1. HfZrTiO6 in P3m1, trigonal: DFT (PBE) calculated minimum vertical band gap 1.974 eV
2. Li2PtCd in F-43m, cubic: PET-OMAD-S (machine-learned potential) arithmetic mean of the Voigt and Reuss shear moduli 12.40 GPa, polycrystalline Young's modulus (Hill) 35.22 GPa, C11 75.64 GPa, C12 73.12 GPa, C44 35.48 GPa, Poisson's ratio from the Hill-averaged bulk and shear moduli 0.421
3. Sb2O5 in Cmmm: DFT (PBEsol) volume 13.8 Å³/atom [observed: Sb2O5 (C2/c): volume = 11.37 Å³/atom (diffraction)]
4. LuTlPI in R3m, rhombohedral: PBE+D3(BJ) volume 30.0 Å³/atom